Simulation summary

- monoclinic C4H8CuN2O4 (P2_1/c, monoclinic): r2SCAN+rVV10 volume 8.0 Å³/atom [measured: volume 8.43 Å³/atom (298 K, diffraction)]
- orthorhombic NiMoO(PO4)2 (Pnma, orthorhombic): r2SCAN+U nickel site moment 1.70 μB, molybdenum site moment 0.04 μB
- orthorhombic La2AgAl (Pmm2, orthorhombic): DFT-r2SCAN electric field gradient (EFG) Vzz at silver nuclei 5.64 ×10²¹ V/m², ηQ(Ag) 0.15, electric field gradient (EFG) Vzz at aluminum nuclei 1.31 ×10²¹ V/m², ηQ(Al) 0.31, Al quadrupolar coupling constant CQ (absolute value) 4.64 MHz, highest zero-field quadrupole resonance frequency of the Al nuclei 1.37 MHz
- monoclinic K3YU2S6 (C2/m, monoclinic): r2SCAN+rVV10 S 3p orbital occupancy per atom 4.8, mean energy of the filled sulfur 3p states measured from the Fermi level -3.92 eV